First-principles data

formula & symmetry & system & functional & result & experiment \\
\hline
Ba2H3Br & P-3m1 & +4.5% shear strain between [11-20] and [1-100] & PBEsol & theoretical smallest direct gap 2.287 eV & - \\
Mg2BeSe3 & Cc & on the lattice of Mg2BeS3 & HSEsol+SOC & theoretical smallest direct gap 3.629 eV & - \\
K$_2$Al$_2$P$_2$S & C2/m & - & HSE06 & theoretical smallest direct gap 3.064 eV & - \\
lithium niobite (LiNbO$_2$) & P6$_3$/mmc & ε$_{biax}$ = +2.4% in the (11-20) plane, all other strains zero & MN15-L & theoretical smallest direct gap 1.709 eV & - \\
ordered Sr$_{0.75}$Ca$_{0.25}$O & Pm-3m & - & HSE06 & theoretical smallest direct gap 4.841 eV & - \\
potassium lanthanum sulfide (KLaS$_2$) & R-3m & uniaxially strained by -1.5% along [1-100] & HSE06 & theoretical smallest direct gap 3.759 eV; energy relative to the unstrained cell 1.440 meV/atom; uniaxial stress, positive in tension -1.055 GPa & - \\
scheelite yttrium niobate & - & uniaxially strained by -0.75% along [001] & HSE06 & theoretical smallest direct gap 5.622 eV & unstrained YNbO4 (C2/c): optical gap = 4.4 eV (luminescence excitation spectrum) \\
AlBN2 & Pmn21 & - & r2SCAN & theoretical smallest direct gap 5.170 eV & - \\
InGa$_2$BP$_4$ & R3m & biaxially strained by -0.5% in the (0001) plane & mTASK & theoretical smallest direct gap 0.793 eV & - \\
BaClBr & P4/nmm & - & LDA & theoretical smallest direct gap 4.480 eV & - \\
Pb$_3$GeSe$_4$ & P4/mmm & keeping the Pb$_3$SnSe$_4$ lattice & HISS & theoretical smallest direct gap 0.787 eV & - \\
Sr2CaRuS6 & I4/m & - & HSE06 & theoretical smallest direct gap 1.728 eV; hole mass (harmonic mean over directions) 1.225 m_e & - \\
zincblende boron phosphide & F-43m & - & DD-PBE0 & theoretical smallest direct gap 4.120 eV & BP (F-43m): smallest direct gap = 4.25 eV (film, photo- and electroreflectance) \\
Mg$_3$Hg$_3$S$_4$Se$_2$ & P3m1 & - & B3PW91 & theoretical smallest direct gap 1.221 eV & - \\
Cd$_3$SnS$_3$Se & R3m & keeping the Pb$_3$SnS$_3$Se lattice & HSE06 & theoretical smallest direct gap 1.235 eV & - \\
AgInTe2 & I-42d & - & HSE06 & theoretical smallest direct gap 0.990 eV & smallest direct gap = 1.12 eV (300 K, absorption) \\
SnPtS$_2$Te$_2$ & P2/m & - & HSE12s & theoretical smallest direct gap 0.664 eV & - \\
Cu$_2$ZnZrS$_2$Te$_2$ & Fmm2 & P = 4 GPa & AM05 & theoretical smallest direct gap 0.773 eV & - \\
strontium peroxide (SrO$_2$) & Cmcm & keeping the CaO$_2$ lattice & PBEsol & theoretical smallest direct gap 2.919 eV & - \\
Mo$_2$SSe$_2$Te & Pm & biaxially strained by +2% in the (001) plane & HISS & theoretical smallest direct gap 1.730 eV & - \\
ZnAl$_2$SnP$_4$ & I-42m & - & r2SCAN & theoretical smallest direct gap 1.936 eV & - \\
3R-tungsten disulfide & - & uniaxially strained by +0.5% along [11-20] & HSE06+D3(BJ) & theoretical smallest direct gap 2.305 eV & unstrained WS2 (3R, R3m): smallest direct gap = 2.06 eV (77 K, A exciton transition energy, exciton binding not added) \\
BeCdSe2 & P-4m2 & on the lattice of BeZnSe2 & r2SCAN50 & theoretical smallest direct gap 5.581 eV & - \\
Ca2ZnWO6 & I4/m & - & HISS+SOC & theoretical smallest direct gap 5.491 eV; hole mass (harmonic mean over directions) 0.788 m_e & - \\